When ZnSr2P2 [Cmc21] is calculated with LAK, the magnetic moment is 0.00 μB/atom.

We ran GGA-PBE on Tc4CeP2 [Cmmm] and found that its largest atomic moment is 0.31 μB, its magnetisation is 0.03 T, its size of the spin polarisation at Fermi level is 48 % and its lead of parallel spins over the best other order is 0.0 meV per magnetic atom.

When Bi2Sb2Te3Se3 [R3m] is calculated with r²SCAN+rVV10, the magnetic moment is 0.00 μB/atom.

We ran r²SCAN on TcTiLaKO6 [P1] and found that its density is 5.76 g/cm³, its energy above competing phases is 9 meV/atom and its cohesive energy is 6.08 eV/atom.

We ran GGA-PBE on ZnRbSb [P63/mmc] and found that its magnetic moment is 0.00 μB/atom.

We ran HSE on PbBF5 [P-421m] and found that its calculated least direct gap is 6.64 eV.

When GaLi4SbO6 [C2] is calculated with r²SCAN, the density is 4.76 g/cm³, the energy above competing phases is -6 meV/atom and the cohesive energy is 4.49 eV/atom.

We ran r²SCAN on RbNi2S2 [I4/mmm] (remark: metallic, and in good metals electrons carry most of the heat) and found that its Debye mean of the sound speeds is 2.88 km/s, its highest sound speed in any direction is 4.78 km/s, its lowest sound speed in any direction is 2.44 km/s, its acoustic impedance of a polycrystal is 20.6 MRayl and its least lattice thermal conductivity at 300 K by Cahill's model is 0.70 W/(m K).

When V4O7 [R3m] is calculated with GGA-PBE, the magnetic moment is 0.55 μB/atom.

Measurements on VOF (rutile, P42/mnm) find a density of 4.46 g/cm³ (directly observed density). When VOF [Fddd] is calculated with GGA-PBE, the density is 4.58 g/cm³, the energy above competing phases is 131 meV/atom, the cohesive energy is 5.63 eV/atom and the states at Fermi level is 0.97 per eV per atom.

We ran r²SCAN on MnCrS2 [P2] and found that its volume is 16.4 Å³/atom.

We ran optB86b-vdW on ZnKSb [P63/mmc] and found that its density is 4.08 g/cm³ and its energy above competing phases is -84 meV/atom.

We ran r²SCAN+U, with Gd³⁺ and U = 5 eV on GdN3H6 [R-3c] (U: 5, valence: 3) and found that its position of the highest filled 4f level by r2SCAN+U is -5.6 eV and its position of the lowest empty 4f level by r2SCAN+U is 6.2 eV.

As measured, Rh2ZnO4 (Fd-3m) has a volume of 11.12 Å³/atom (diffraction). When spinel Rh2ZnO4 is calculated with r²SCAN, the volume is 11.1 Å³/atom.

When ordered CoTe0.5S0.5 [Pmmn] is calculated with r²SCAN+rVV10, the density is 7.25 g/cm³, the cohesive energy is 4.07 eV/atom and the states at Fermi level is 0.61 per eV per atom.

When ZnBa2Cl6 [P21/c] is calculated with r²SCAN+rVV10, the magnetic moment is 0.00 μB/atom.